Computed values

compound & space group & case & functional & result & observed \\
\hline
NiAl & Pmmn, no. 59 & - & r2SCAN & average DOS within approximately ±0.2 eV of the Fermi level 0.556 states/eV per atom; average v$_F$ 4.626 10⁵ m/s & - \\
AuCuGa$_2$TeSe$_3$ & Cm, no. 8 & - & HSE06 & V/N 24.6 Å^3/atom & - \\
Sc$_2$ZnAl & Pmma, no. 51 & - & PBEsol & E$_{form}$ -0.43 eV per atom & - \\
CdIn2Te4 & I-42m & - & PBEsol & V/N 34.3 Å^3/atom & CdIn2Te4 (I-4): volume 34.10 Å³/atom (diffraction) \\
NaSrZnBi & Imm2 & - & PBEsol & V/N 28.6 Å^3/atom & - \\
CsHO & Cmc2$_1$, no. 36 & - & r2SCAN & softest optical mode frequency at q = 0 (negative if unstable) 53.72 cm-1; average high-frequency dielectric constant 2.770; n$_∞$ (orientational average) 1.664 & - \\
B19 MoPt & - & +1% uniaxial strain along [001] & HSE06 & V/N 15.0 Å^3/atom & - \\
NiB & P6$_3$/mmc, no. 194 & - & PBEsol & theoretical VBM–CBM gap 0.00 eV & NiB (Cmcm): band gap 0 eV (metallic, no gap) \\